{"formula": "rhombohedral CoNiGe₂Si₂", "sg": "R3m", "case": "5 GPa", "xc": "MACE-MPA-0 (machine-learned potential)", "mean atomic volume [A^3/atom]": 13.9}
{"formula": "TiC", "sg": "P63/mmc", "case": "at 2 GPa", "xc": "GFN1-xTB (tight binding)", "mean atomic volume [A^3/atom]": 10.3, "observed": "TiC (Fm-3m) at ambient pressure: volume = 10.13 Å³/atom (diffraction)"}
{"formula": "tetragonal ZrSiC₂", "sg": "P-4m2", "xc": "PET-MAD-S 1.6 (machine-learned potential)", "mean atomic volume [A^3/atom]": 13.2}
{"formula": "orthorhombic Cu₂O", "sg": "Imma", "xc": "r²SCAN", "mean atomic volume [A^3/atom]": 13.0, "observed": "Cu2O (Pn-3m): volume = 12.96 Å³/atom (diffraction)"}
{"formula": "Li2Ta2SeTe3", "sg": "P3m1", "xc": "GGA-PBEsol", "mean atomic volume [A^3/atom]": 20.8}
{"formula": "Li2CrBr5", "sg": "Cm", "xc": "MACE-MPA-0 (machine-learned potential)", "mean atomic volume [A^3/atom]": 29.1}
{"formula": "GaTaO4", "sg": "P1", "xc": "PET-MAD-S 1.6+D3(BJ) (machine-learned potential)", "mean atomic volume [A^3/atom]": 10.6}
{"formula": "Ga6AlSb6As", "sg": "R3m", "case": "at 2 GPa", "xc": "GGA-PBEsol", "mean atomic volume [A^3/atom]": 26.9}
{"formula": "cubic Ir₇Ga", "sg": "Fm-3m", "xc": "rev-vdW-DF2", "mean atomic volume [A^3/atom]": 14.3}
{"formula": "orthorhombic PbGe₂SSe₂", "sg": "Imm2", "case": "6 GPa", "xc": "GGA-PBEsol", "mean atomic volume [A^3/atom]": 21.3}
{"formula": "rhombohedral Pb₄MgS₂Se₃", "sg": "R-3m", "xc": "HSE", "mean atomic volume [A^3/atom]": 26.4}
{"formula": "monoclinic AgCuZn₄", "sg": "C2/m", "xc": "r²SCAN", "mean atomic volume [A^3/atom]": 14.0}
{"formula": "GaAl3N4", "sg": "R3m", "xc": "r²SCAN", "mean atomic volume [A^3/atom]": 10.7}
{"formula": "tetragonal MgHgSn₂Sb₄", "sg": "I-4", "xc": "HISS", "mean atomic volume [A^3/atom]": 34.0}
{"formula": "monoclinic MgHg₂STe₂", "sg": "Cm", "case": "0.5 GPa", "xc": "HSE", "mean atomic volume [A^3/atom]": 30.9}
{"formula": "monoclinic As₂SO₂", "sg": "C2", "case": "(001)-plane biaxial strain: +1.5%", "xc": "r2SCAN+D3(BJ)", "mean atomic volume [A^3/atom]": 19.6}
{"formula": "rhombohedral CsOsF₆", "sg": "R-3m", "case": "+0.5% uniaxial deformation along [1-100]", "xc": "SevenNet-l3i5 (machine-learned potential)", "mean atomic volume [A^3/atom]": 19.2}
{"formula": "Ni2Cu4Al", "sg": "R3m", "xc": "r²SCAN", "mean atomic volume [A^3/atom]": 11.6}
{"formula": "trigonal Fr₄K₂ICl₅", "sg": "P-3m1", "case": "6 GPa", "xc": "r²SCAN", "mean atomic volume [A^3/atom]": 33.3}
{"formula": "monoclinic Li₂HfZr₃N₆", "sg": "Cm", "xc": "PET-OMat-S (machine-learned potential)", "mean atomic volume [A^3/atom]": 11.9}
{"formula": "cubic BaFeO3", "sg": "Pm-3m", "case": "-1.2% uniaxial strain along [001]", "xc": "MACE-MPA-0 (machine-learned potential)", "mean atomic volume [A^3/atom]": 13.0, "observed": "unstrained BaFeO3 (R3m): volume = 13.08 Å³/atom (293 K, diffraction)"}
{"formula": "TlRuCrO6", "sg": "P-31m", "xc": "r²SCAN", "mean atomic volume [A^3/atom]": 11.7}
{"formula": "tetragonal HfTiGe₂O₈", "sg": "I-4", "case": "(001)-plane biaxial strain: +1.6%", "xc": "WC", "mean atomic volume [A^3/atom]": 10.1}
{"formula": "tetragonal RuFeCoGa", "sg": "P-42m", "xc": "r²SCAN", "mean atomic volume [A^3/atom]": 12.5}
{"formula": "orthorhombic ordered Mg₀.₅Cd₀.₅Te", "sg": "Amm2", "xc": "LAK", "mean atomic volume [A^3/atom]": 36.4}
{"formula": "monoclinic HfWO₅", "sg": "Cm", "xc": "GGA-PBEsol", "mean atomic volume [A^3/atom]": 14.1}
{"formula": "orthorhombic Ta₃Ti₂W₃", "sg": "Immm", "case": "+0.8% uniaxial deformation along [001]", "xc": "HISS", "mean atomic volume [A^3/atom]": 16.8}
{"formula": "tetragonal PbSnO₃", "sg": "P4/mbm", "xc": "rSCAN", "mean atomic volume [A^3/atom]": 13.3, "observed": "PbSnO3 (Fd-3m): volume = 15.39 Å³/atom (diffraction)"}
{"formula": "monoclinic Y₄AsC₂Se", "sg": "P2/m", "xc": "HSE", "mean atomic volume [A^3/atom]": 20.0}
{"formula": "CO2", "sg": "P42/mnm", "xc": "LDA", "mean atomic volume [A^3/atom]": 12.2, "observed": "CO2 (Pa-3): volume = 14.82 Å³/atom (150 K, diffraction)"}
{"formula": "Hf3WN6", "sg": "Cmc21", "xc": "PET-OMAD-S (machine-learned potential)", "mean atomic volume [A^3/atom]": 11.9}
{"formula": "hexagonal Ti₂SnN", "sg": "P6₃/mmc", "xc": "PET-MAD-S 1.6 (machine-learned potential)", "mean atomic volume [A^3/atom]": 14.4}